Simulation summary

Crystal  Symmetry  System  Functional  Remark  Result  observed
beta-lithium aluminide  -  (001) plane strained biaxially by -0.75%  revPBE  -  mean density of states in a window of roughly ±0.2 eV centred on EF 0.182 states/eV per atom; Fermi velocity averaged over the Fermi surface 5.531 10⁵ m/s; strain energy 0.369 meV atom⁻¹; mean in-plane stress (negative in compression) -0.547 GPa  -
WCoPtNi  #47  -  PET-OMat-S (machine-learned potential)  -  mean atomic volume 13 Å³ per atom  -
CaTi₂O₅  #59  under 5 GPa pressure  DFT (PBE)  -  theoretical Eg^dir 3.054 eV  -
AgIn  #221  -  DFT (PBE)  -  mean atomic volume 21 Å³ per atom  -
SnGe₇  #25  (001) plane strained biaxially by +0.8%  rev-vdW-DF2  -  theoretical energy band gap 0.0 eV  SnGe7 (alloy, Fd-3m): band gap 0.46 eV (film, 295 K, photoluminescence peak)
Re₂WTiTe₈  #6  under 0.5 GPa pressure  DFT-LDA  -  mean density of states in a window of roughly ±0.4 eV centred on EF 0.455 states/eV per atom  -
B1 cadmium selenide  -  -  DFT (PBEsol)  -  polycrystalline Poisson's ratio ν (Hill average) 0.314; polycrystalline longitudinal elastic wave velocity vl 3.983 km s⁻¹; polycrystalline shear wave velocity 2.073 km s⁻¹; elastic Debye temperature θD 245.1 K  CdSe (P63mc): Poisson's ratio 0.38 (polycrystal, 295 K, from pulse-echo speeds of sound), longitudinal speed of sound 3.86 km/s (single crystal, 300 K, piezoelectrically active mode), transverse speed of sound 1.54 km/s (single crystal, 300 K, piezoelectrically active shear mode), Debye temperature 180 K
Li₂AuP  #194  -  DFT (PBEsol)  -  lattice parameter along the a axis 4.232 Å; lattice constant c 7.727 Å; density 6.702 g cm⁻³; average nearest-neighbor distance ⟨dNN⟩ 2.500 Å; minimum first-shell coordination distance d_min of Au 2.443 Å; longest Au–X distance (X = first-shell neighbor) 2.443 Å  -
fcc platinum  -  (111) plane strained biaxially by -1.2%  LAK  -  DOS(EF) 1.935 states/eV per atom; Fermi velocity averaged over the Fermi surface 3.998 10⁵ m/s; strain energy 2.222 meV atom⁻¹; mean in-plane stress (negative in compression) -2.018 GPa  -
SnSi₂O₆  #15  (100) plane strained biaxially by +1%  HSE06@PBE  -  theoretical Eg^dir 5.168 eV  -
nickel disilicide (NiSi₂)  #140  -  rVV10  -  mean atomic volume 13 Å³ per atom  NiSi2 (Fm-3m): volume 13.17 Å³/atom (diffraction)
Ni₄GeSi₃  #6  +2.25% [001]/[100] shear strain  DFT (PBE)  -  mean density of states in a window of roughly ±0.2 eV centred on EF 0.298 states/eV per atom; strain energy 2.493 meV atom⁻¹; shearing stress (τ) 2.796 GPa  -
Cs2HgBiCl6  P4/mmm  -  MACE-MPA-0 (machine-learned potential)  -  bulk modulus B 21 GPa  -
Ba₂OCl₂  #72  -  r2SCAN meta-GGA  -  lowest ω_opt(Γ) (< 0 if imaginary) 67.84 cm⁻¹  -
Hf₂S₂TeSe  #156  -  PBE+D3(BJ)  -  mean atomic volume 24 Å³ per atom  -
MgZn₅O₆  #146  +2% biaxial (0001) strain at constant perpendicular cell length  vdW-DF-cx  -  direction-averaged hole mass mh (harmonic mean) 0.565 m_0  -
Ag₂Ta₄O₁₁  #167  cell parameters taken from Na₂Ta₄O₁₁  DFT (PBEsol)  -  direction-averaged hole mass mh (harmonic mean) 1.921 m_0  -
anatase-type zirconium dioxide  #141  -  optB88-vdW  -  theoretical Eg^dir 4.129 eV  ZrO2 (monoclinic, P21/c): smallest direct gap 5.3 eV (electron energy loss spectroscopy)
ZrPtSi₂  #31  -  r2SCAN meta-GGA  -  mean density of states in a window of roughly ±0.2 eV centred on EF 0.262 states/eV per atom  -
MoWO6  P4mm  +3% uniaxial strain along [100], other dimensions held  DFT (PBEsol)  -  average nearest-neighbor distance ⟨dNN⟩ 1.819 Å; longest O–X distance (X = first-shell neighbor) 1.917 Å  -
W₂Mo₂S₇Te  #156  -  rev-vdW-DF2  doubtful: the gap is so narrow that the bands may be inverted  direction-averaged hole mass mh (harmonic mean) 0.980 m_0  -
Fe7Ni  C2/m  -0.8% uniaxial strain along [100]  DFT (PBE)  -  lattice parameter along the a axis 4.908 Å; unit-cell parameter b 16.24 Å; lattice constant c 2.470 Å; density 8.037 g cm⁻³; average nearest-neighbor distance ⟨dNN⟩ 2.448 Å; minimum first-shell coordination distance d_min of Ni 2.454 Å  -
TiYTa₂O₈  #5  -  DFT (PBEsol)  -  Hill shear modulus 64.02 GPa; Hill-averaged Young's modulus 171.2 GPa; maximum site-projected spin moment 0.691 μB; polycrystalline Poisson's ratio ν (Hill average) 0.337; polycrystalline longitudinal elastic wave velocity vl 5.800 km s⁻¹; polycrystalline shear wave velocity 2.878 km s⁻¹  -
CrFeBr₆  -  freestanding sheet, isotropic in-plane strain of -1.6%  rSCAN  not the ground state  electron affinity χ 6.0 eV  -